First-principles data

Q: What does HSE03 give for Ni$_3$Al (trinickel aluminide) (No. 65)?
A: The shear sound speed (polycrystalline) is 3.055 km/s and the elastic Debye temperature θ$_D$ is 458.2 K.
Experimentally, Ni3Al (Pm-3m) has a Debye temperature of 462 K (from elastic constants, from measured elastic constants).

Q: What does GGA-PBEsol give for LuS (P63/mmc)?
A: The ΔH$_f$ is -1.94 eV atom⁻¹.
When LuS (Fm-3m) is measured, the formation enthalpy is -416.6 kJ/mol (powder, 298 K, Knudsen effusion mass spectrometry with Gibbs-Duhem integration).

Q: What does GGA-PBEsol give for Ni$_7$PdPtFe$_3$ (No. 47) (+5.4% shear deformation between [010] and [001])?
A: The N(E) within ~0.4 eV of E$_F$ is 0.950 states/eV per atom, the spin polarisation near the Fermi level is -60.45 %, the max. atomic spin moment m$_s$ is 2.936 μB, the strain energy is 14.47 meV/atom and the shear stress τ is 7.500 GPa.

Task: estimate the GGA-PBEsol result for TiPtCo$_2$Ge (No. 38) (under 6 GPa pressure).
Answer: cell volume per atom 14.4 Å^3/atom

Task: estimate the rev-vdW-DF2 result for H2HgF4 (C2/m).
Answer: lattice constant a 9.712 Å, b-axis length 4.493 Å, length of lattice vector c 3.883 Å, ρ 5.461 g/cc, average nearest-neighbor distance 1.276 Å and interaxial angle β in the conventional cell 91.33 deg

Task: estimate the PET-OMat-S (machine-learned potential) result for CoNb$_3$Zr (No. 160).
Answer: minimum optical phonon frequency ω$_{min}$ at the Γ point (imaginary modes negative) 144.1 1/cm

Q: What does GGA-PBEsol give for SnZn$_2$Ni$_3$ (No. 164) (+2.4% shear deformation between [11$\bar{2}$0] and [0001])?
A: The N(E) within ~0.2 eV of E$_F$ is 0.500 states/eV per atom, the strain energy is 0.847 meV/atom and the shear stress τ is 0.877 GPa.

Task: estimate the TM result for NbMnBa$_2$O$_6$ (No. 225) (remark: not the ground state).
Answer: magnetic moment 0.40 μB/atom

Task: estimate the GGA-PBEsol result for Fe3Pt4In (Pmmm) (remark: doubtful).
Answer: spin-orbit-induced magnetic anisotropy energy (positive for an easy axis) -0.333 meV/atom

Task: estimate the PET-MAD-S 1.6 (machine-learned potential) result for Hg$_4$SnSeTe$_4$ (No. 139).
Answer: polycrystalline shear modulus in the Voigt-Reuss-Hill approximation 18.44 GPa, Hill-averaged Young's modulus 48.97 GPa, c$_{11}$ 90.18 GPa, c$_{12}$ 45.51 GPa, c$_{13}$ 37.21 GPa and c$_{33}$ 44.51 GPa

Q: What does HSE give for Al$_2$MoNb$_3$B$_2$ (No. 156)?
A: The N(E) within ~0.2 eV of E$_F$ is 0.309 states/eV per atom.

Task: estimate the B3LYP result for KAsS$_3$ (No. 71).
Answer: computed electronic band gap 2.56 eV